Simulation summary

| Formula | Space group | System | Method | Remark | Volume [Å³/atom] | experiment |
|---|---|---|---|---|---|---|
| ZrAu3S4 | P-43m | - | DFT (r2SCAN) | doubtful | 26.3 | - |
| Sr4AuIn3 | Pmm2 | - | hybrid DFT (HSE06) | - | 34.7 | - |
| La2Ru2GaSi | P4mm | - | hybrid DFT (HSE06) | - | 22.2 | - |
| cesium hexafluorobromate | R-3m | uniaxial strain ε = -1.5% along [0001] | DFT (r2SCAN) | - | 18.3 | unstrained CsBrF6 (R-3): volume 17.48 Å³/atom (diffraction) |
| Nb3B4 | Immm | +2% equibiaxial strain in (100) | DFT (r2SCAN) | - | 10.8 | unstrained Nb3B4 (Immm): volume 10.97 Å³/atom (diffraction) |
| W2Ge | P-31m | - | TM | - | 18.3 | - |
| Ba3SrMg2Si4O14 | Cm | uniaxial strain ε = +2% along [010] | rigid-ion Morse (force field) | - | 15.5 | - |
| CuIn2BiSe2 | I-4m2 | - | MACE-MPA-0 (machine-learned potential) | - | 29.7 | - |
| Cu9In2Ge | P4/mmm | +1% biaxial strain in the (110) plane | BEEF-vdW | - | 14.4 | - |
| Nb5Se4 | I4/m | +1% equibiaxial strain in (110) | MACE-MPA-0 (machine-learned potential) | - | 19.2 | - |
| Pb5CdSe3Te3 | P3m1 | -1.5% equibiaxial strain in (11-20) | PET-MAD-S 1.6 (machine-learned potential) | - | 30.7 | - |
| TaTiSi3C5 | Cm | -2% uniaxial strain along [001] | DFT (r2SCAN) | - | 11.5 | - |
| AgCd2GaTe4 | Pm | - | DFT (r2SCAN) | - | 33.3 | - |
| Ba2CoZnO2S2 | P3m1 | +3.6% equibiaxial strain in (0001) | DFT (r2SCAN) | - | 22.0 | - |
| C22H12S4 | P-1 | at 1 GPa | rVV10 | doubtful: the cell isn't fully relaxed | 10.2 | C22H12S4 (P-1) at ambient pressure: volume 10.92 Å³/atom (93 K, diffraction) |
| Ga2Sn4BiAs | C2 | - | PET-OMat-S (machine-learned potential) | - | 32.9 | - |
| α-tellurium dioxide | - | - | DFT (PBEsol) | - | 14.4 | volume 14.66 Å³/atom (diffraction) |
| Mn2Ga5 | P4/mbm | -3% equibiaxial strain in (001) | PET-OMat-S (machine-learned potential) | - | 14.1 | unstrained Mn2Ga5 (P4/mbm): volume 15.19 Å³/atom (293 K, diffraction) |
| BaLa4Y4 | I4/mmm | - | DFT (r2SCAN) | - | 37.1 | - |
| C6H4N2Se | P21/c | at 1.5 GPa | rVV10 | - | 10.9 | C6H4N2Se (P21/c) at ambient pressure: volume 12.63 Å³/atom (291 K, diffraction) |
| Mg3Y2Co2 | Cmmm | - | hybrid DFT (HSE06) | - | 21.3 | - |
| YTiBr6 | Fm-3m | - | SevenNet-l3i5 (machine-learned potential) | - | 39.2 | - |
| Fe4MnCoPt4Ni2 | P4mm | - | hybrid DFT (HSE06) | doubtful: the cell isn't fully relaxed | 13.7 | - |
| SiO2 | P21/c | -3% biaxial strain in the (001) plane | DFT (r2SCAN) | doubtful | 15.1 | unstrained SiO2 (P3221): volume 12.57 Å³/atom (diffraction) |